Computed values

HSE06@PBE predicts that InGa3Te2Se2 (P3m1) has a calculated bandgap energy of 0.86 eV.
DFT-PBEsol gives Nb2MoSi6 (Immm) a calculated bandgap energy of 0.00 eV.
HSEsol predicts that HfZrS4 (P-3m1) has a calculated bandgap energy of 1.42 eV.
B3LYP gives rock-salt ScN ((001) in-plane biaxial strain of +1.5%) a calculated bandgap energy of 1.36 eV. In the lab, unstrained ScN (Fm-3m) shows a band gap of 0.9 eV.
DFT-PBE predicts that corundum-type Mg4Ta2O9 (P-3c1) has a calculated bandgap energy of 4.25 eV.
GW (G0W0@PBE) gives NaYGe2O6 (P4/mmm) (pressurized to 16 GPa) a calculated bandgap energy of 4.13 eV.
DFT-PBE gives Pd2AuIn (Fm-3m) (pressurized to 2.5 GPa) a calculated bandgap energy of 0.00 eV.
HSEsol gives Sr3HfTi2O9 (P4/mmm) a calculated bandgap energy of 3.16 eV.
PBE0@PBE predicts that Ca2YTaF12 (C222) has a calculated bandgap energy of 7.89 eV.
DFT-PBEsol predicts that RuIr2NbO8 (Imm2) has a calculated bandgap energy of 0.00 eV.
HSE06@PBE predicts that ZnIn2Se4 (Fmm2) has a calculated bandgap energy of 1.70 eV. In the lab, ZnIn2Se4 (phase not stated) shows a band gap of 1.82 eV (one of three discrepant reported values).
GW (G0W0@PBEsol) predicts that SrS (Fm-3m) (on the lattice of SrSe) has a calculated bandgap energy of 4.18 eV. As measured, unstrained SrS (rock salt, Fm-3m) has a band gap of 4.3 eV (indirect).
PW91 predicts that Pb4Mn4PAs3 (Pmm2) has a calculated bandgap energy of 0.00 eV.
DFT-PBE gives Y3GaO6 (Cmc21) (+1% uniaxial strain along [001], other dimensions held) a calculated bandgap energy of 3.88 eV. Experimentally, unstrained Y3GaO6 (Cmc21) has a band gap of 5.49 eV (powder, UV-visible absorption).
DFT-PBEsol predicts that NaLaHf2O6 (Amm2) (Amm2 starting geometry) has a calculated bandgap energy of 3.69 eV.
DFT-HSE06 gives In2Ga3As5 (R3m) a calculated bandgap energy of 0.59 eV. When Ga0.6In0.4As (alloy, F-43m) is measured, the band gap is 0.9 eV (polycrystal, direct, n-type, extrapolated to 0 K, optical absorption).
HSEsol gives Ge3Si (R3m) ((11-20) in-plane biaxial strain of -1.2%) a calculated bandgap energy of 0.86 eV.
DFT-PBE predicts that 4H-ZnS (P63mc) has a calculated bandgap energy of 2.25 eV. When it is measured, the band gap is 3.85 eV (4H).
WC gives CsCl-type AuCd ((110) in-plane biaxial strain of -0.5%) a calculated bandgap energy of 0.00 eV.
TPSS gives hexagonal close-packed Pt a calculated bandgap energy of 0.00 eV. In experiments on Pt (phase not stated), the band gap is 0 eV (a metal, no gap).
DFT-r2SCAN predicts that HfTiO4 (P-4m2) has a calculated bandgap energy of 2.83 eV. In experiments on HfTiO4 (orthorhombic, Pbcn), the optical gap is 3.42 eV (nanostructure, nanocrystalline sputtered film, allowed indirect transition, optical transmission).
DFT-r2SCAN predicts that Ba2ScNbO6 (P4/mmm) (on the lattice of Sr2ScNbO6) has a calculated bandgap energy of 0.87 eV.
PBE+D3(BJ) predicts that MoSSe (P-6m2) ((0001) in-plane biaxial strain of +1.6%) has a calculated bandgap energy of 0.37 eV. Experimentally, MoSSe (P3m1) has an optical gap of 1.78 eV (film, 1 layer, 0 K, photoluminescence of the neutral exciton).
DFT-PBE gives Mg4S2SeTe (P3m1) ((0001) in-plane biaxial strain of -1.5%) a calculated bandgap energy of 1.22 eV.